Calculations on Hf3SnSe5Te3 (P3m1) with r²SCAN+rVV10 yield a ΔH_f of -1.07 eV per atom. With r2SCAN, we obtain for TiCuGe (P4/nmm) a theoretical density of 7.049 g/cm³, a mean nearest-neighbour distance of 2.509 Å, a lattice constant a of 3.632 Å, a c-axis length of 6.575 Å and a mean Ti-site bond distance (CN = 9) of 2.770 Å. Calculations on Zn3Pb2SiP6 (C2) with r2SCAN yield a mean Pb-site bond distance (CN = 4) of 2.610 Å. Calculations on Au2S (Pn-3m) (-0.8% uniaxial strain along [111]) with HSE06 yield a lattice constant a of 5.302 Å, a theoretical density of 9.492 g/cm³, a mean nearest-neighbour distance of 2.295 Å, a shortest S–X distance (X in the first shell) of 2.294 Å, a d_max from S to its first coordination shell of 2.296 Å and an average transverse strain of 0.347 %. Experiment gives unstrained Au2S (Pn-3m) a = 5.021 Å (diffraction). Experiment gives unstrained Au2S (cubic, Pn-3m) a density of 11 g/cm³ (298 K). Calculations on Sr2ScNbO6 (Fm-3m) (on the lattice of Ba2ScNbO6) with HSE06 yield a mean nearest-neighbour distance of 2.187 Å and a mean Sr-site bond distance (CN = 12) of 2.904 Å. Calculations on CuIn4AlTe8 (P-42m) with LDA (remark: doubtful: the gap is so narrow that the bands may be inverted) yield a directionally averaged hole effective mass (harmonic mean) of 0.154 m0. Calculations on TiNb2C2 (R-3m) with HSE06 yield a D(E) averaged from about 0.2 eV below to about 0.2 eV above E_F of 0.204 states/eV per atom. With G0W0+BSE, we obtain for α-SrSiO3 (C2/c) (+2.4% biaxial strain in the (001) plane) an index of refraction at 589 nm (excitons included) of 1.674. In experiments on unstrained SrSiO3 (C2/c), the refractive index is 1.637 (at 589 nm, greatest principal value, immersion method). With LDA, we obtain for γ-H4NI a volume of 12.3 Å3/atom. Calculations on Fr3CsPt2H4 (Amm2) (-1.5% biaxial strain in the (100) plane) with HISS yield a theoretical E_g^dir of 2.311 eV, a strain energy E_s of 1.403 meV per atom and a half-trace of the in-plane stress tensor (compression negative) of -0.574 GPa. With LDA+SOC, we obtain for SnTi2O (Cmmm) a D(E) averaged from about 0.2 eV below to about 0.2 eV above E_F of 0.409 states/eV per atom and a Fermi-surface average of v_F of 3.548 10⁵ m/s. With PET-MAD-S 1.6+D3(BJ) (machine-learned potential), we obtain for AlN (P42/mnm) a volume of 10.7 Å3/atom. Measurements on AlN (P63mc) find a volume of 10.43 Å³/atom (diffraction). Calculations on Al7N2P5 (R3m) with OFR2 yield a CBM effective mass of 0.23 m0. Calculations on Ca4Zn (I4/mmm) with r2SCAN yield a softest optical mode frequency at q = 0 (negative if unstable) of 67.20 1/cm. Calculations on TiBiS2 (P-6m2) with LDA (VWN) yield a net magnetization of 0.00 μB per atom. With PET-OMat-S (machine-learned potential), we obtain for SrHfNiAs2 (I-4m2) (remark: without LO-TO splitting) a maximum zone-center phonon frequency (no LO-TO splitting) of 238 1/cm.